VTiN2 (space group P-3m1)
functional: DFT-LDA
volume: 8.9 Å^3/atom

BaSn5 (space group P6/mmm)
functional: r2SCAN meta-GGA
volume: 30.4 Å^3/atom

PbTi2SnSe6 (space group P4/mmm)
functional: DFT (PBE)
volume: 25.0 Å^3/atom

PtSi (space group P213)
functional: PET-MAD-S 1.6 (machine-learned potential)
volume: 14.9 Å^3/atom
expt.: PtSi (Pnma): volume 14.79 Å³/atom (diffraction)

TiNi2Al (space group Fm-3m)
functional: rev-vdW-DF2
volume: 12.6 Å^3/atom

InVO3 (space group R32)
functional: CHGNet 0.3.0 (machine-learned potential)
volume: 12.0 Å^3/atom

CaAl2PbO6 (space group P4/mmm), external pressure of 1.5 GPa
functional: DFT (PBEsol)
volume: 10.4 Å^3/atom

Fe3Ni5 (space group Pmm2)
functional: EAM (force field)
volume: 11.2 Å^3/atom

InGaO3 (space group R3c), -1.5% biaxial strain in the (0001) plane
functional: MACE-MPA-0 (machine-learned potential)
volume: 11.2 Å^3/atom
expt.: unstrained InGaO3 (P63/mmc): volume 11.42 Å³/atom (diffraction)

InAl2P3 (space group P3m1), external pressure of 6 GPa
functional: GFN1-xTB (tight binding)
volume: 21.5 Å^3/atom

cubic ScN
functional: DFT (PBE)
volume: 11.5 Å^3/atom
expt.: volume 11.46 Å³/atom (diffraction)

IrCu3Al8 (space group C2)
functional: DFT (PBE)
volume: 15.2 Å^3/atom

NaRbSn2I6 (space group P4/mmm)
functional: PBE+D3(BJ)
volume: 49.2 Å^3/atom

V4GaTe8 (space group F-43m)
functional: DFT (PBEsol)
volume: 24.3 Å^3/atom

tetragonal GeS2 (space group I-42d)
functional: DFT-LDA
volume: 22.0 Å^3/atom
expt.: volume 22.88 Å³/atom (diffraction)

ThCu2Sn2 (space group P4/nmm), +1% isotropic strain within the (001) plane
functional: PET-OMat-S (machine-learned potential)
volume: 21.2 Å^3/atom

Ga2InP2As (space group Imm2)
functional: DFT (PBEsol)
volume: 22.5 Å^3/atom

Sc2InGaO6 (space group P-3m1), under uniaxial strain of -1.5% in the [11-20] direction
functional: DFT (PBE)
volume: 12.6 Å^3/atom

Sr2HfFeO6 (space group Fm-3m), -1.6% isotropic strain within the (001) plane
functional: DFT (PBEsol)
volume: 11.6 Å^3/atom

GeSi2O6 (space group C222)
functional: DFT (PBE)
volume: 14.9 Å^3/atom

Bi6TeSe5 (space group P3m1), -1.5% isotropic strain within the (0001) plane
functional: GFN1-xTB (tight binding)
volume: 27.2 Å^3/atom

WMoPt2 (space group Pm), under uniaxial strain of +4.5% in the [001] direction
functional: r2SCAN meta-GGA
volume: 15.6 Å^3/atom

TiCoPtRu (space group Pmmm)
functional: r2SCAN meta-GGA
volume: 13.4 Å^3/atom

B27 TiSi, +3% isotropic strain within the (100) plane
functional: MACE-MPA-0 (machine-learned potential)
volume: 15.2 Å^3/atom